DFT results

SevenNet-0 (machine-learned potential) run on wurtzite magnesium telluride [P6₃mc, no. 186] finished: volume = 34.6 Å³/atom; vs measured: volume 32.42 Å³/atom (diffraction)
SCAN+rVV10 run on BiSeO [I4/mmm] finished: volume = 20.4 Å³/atom
TM run on tetragonal Cl5 Cs2 O1 Ta1 [I4mm, no. 107] finished: volume = 28.6 Å³/atom
r²SCAN run on tetragonal Ca1 Pt2 Sc1 Ta1 [I4̄m2, no. 119] finished: volume = 21.6 Å³/atom
PET-OMat-S (machine-learned potential) run on orthorhombic Mg3 S1 Se2 [Immm, no. 71], +1% equibiaxial strain in (001) finished: volume = 20.2 Å³/atom
GGA-PBEsol run on tetragonal Au4 Pt5 [I4/mmm, no. 139] finished: volume = 15.9 Å³/atom
optPBE-vdW run on Hg3Zn2Se5 [R3m] finished: volume = 28.2 Å³/atom
r2SCAN+SOC run on Mg3Cd3Pt4Au2 [I4/mmm] finished: volume = 16.8 Å³/atom
r²SCAN run on orthorhombic In2 Ni1 Y1 [Cmcm, no. 63] finished: volume = 20.6 Å³/atom; vs measured: volume 20.52 Å³/atom (diffraction)
r2SCAN+D3(BJ)-ATM run on Li2InI3 [P-4m2], at 4 GPa finished: volume = 28.8 Å³/atom
HISS run on tetragonal Ba2 Ca1 Sb2 Sr1 [P4̄m2, no. 115] finished: volume = 39.2 Å³/atom
vdW-DF2 run on LaAgOSe [P4/nmm], +1% uniaxial strain along [001] finished: volume = 22.3 Å³/atom
r2SCAN+D3(BJ)-ATM run on rhombohedral Al2 Hf1 O6 Zn1 [R3, no. 146] finished: volume = 9.6 Å³/atom
BEEF-vdW run on hexagonal K1 La1 O2 [P6₃/mmc, no. 194] finished: volume = 19.4 Å³/atom; vs measured: K1 La1 O2 (R-3m): volume 18.49 Å³/atom (diffraction)
PET-MAD-S 1.6 (machine-learned potential) run on orthorhombic B4 Mo1 Nb1 W2 [Amm2, no. 38] finished: volume = 10.6 Å³/atom
PET-OMat-S (machine-learned potential) run on Pb3ZnS2Te2 [R3m] finished: volume = 36.6 Å³/atom